Calculated properties

Co₄Pt₅ (I4/mmm) by MACE-MPA-0 (machine-learned potential) (remark: without LO-TO splitting) => highest zone-center phonon frequency 190 cm⁻¹
HfZr₃Ta₄N₄ (I4mm) by MACE-MPA-0 (machine-learned potential) (remark: without LO-TO splitting) => highest zone-center phonon frequency 520 cm⁻¹
BaPbTe₂ (R3m) by r2SCAN (remark: without LO-TO splitting) => highest zone-center phonon frequency 109 cm⁻¹
Zr₂Co₃Al (R3̄m) by PBEsol (remark: without LO-TO splitting) => highest zone-center phonon frequency 438 cm⁻¹
β-cristobalite silicon(IV) oxide (I4̄2d) by MACE-MPA-0 (machine-learned potential) (remark: without LO-TO splitting) => highest zone-center phonon frequency 1092 cm⁻¹ [experiment: SiO2 (P42/mnm): highest zone-centre phonon = 966.2 cm⁻¹ (Raman)]
Cs₂RbTlF₄ (P2/m) by vdW-DF2 (remark: without LO-TO splitting) => highest zone-center phonon frequency 227 cm⁻¹
tantalum monoarsenide (I4₁md), +1% [001] uniaxial strain by SOGGA11 (remark: without LO-TO splitting) => highest zone-center phonon frequency 241 cm⁻¹ [experiment: unstrained TaAs (non-centrosymmetric body-centred tetragonal, I41md): highest zone-centre phonon = 260.9 cm⁻¹ (single crystal, 300 K, polarized Raman scattering)]
WHfSi₂ (Imm2) by SevenNet-l3i5 (machine-learned potential) (remark: without LO-TO splitting) => highest zone-center phonon frequency 388 cm⁻¹
monoclinic disilver carbonate, pressure: 5 GPa by r2SCAN (remark: without LO-TO splitting) => highest zone-center phonon frequency 1548 cm⁻¹
Sc₂S₂Se (R3̄m) by LDA (remark: without LO-TO splitting) => highest zone-center phonon frequency 353 cm⁻¹
Ruddlesden-Popper dibarium stannate by PBEsol (remark: without LO-TO splitting) => highest zone-center phonon frequency 601 cm⁻¹
TlGaAl₃As₅ (Imm2) by SevenNet-0 (machine-learned potential) (remark: without LO-TO splitting) => highest zone-center phonon frequency 333 cm⁻¹
TiVS₂Te₂ (P6̄m2) by rVV10 (remark: without LO-TO splitting) => highest zone-center phonon frequency 344 cm⁻¹
Mg₂PdNi (P4/mmm) by r2SCAN (remark: without LO-TO splitting) => highest zone-center phonon frequency 328 cm⁻¹
Cd₃Zn₄Se₇ (R3m), (0001)-plane biaxial strain: +2%, cell clamped out of plane by PBEsol (remark: without LO-TO splitting) => highest zone-center phonon frequency 227 cm⁻¹
In₃GaPSb₃ (Pm), +1.5% shear, axes [001] and [010] by PBEsol (remark: without LO-TO splitting) => highest zone-center phonon frequency 283 cm⁻¹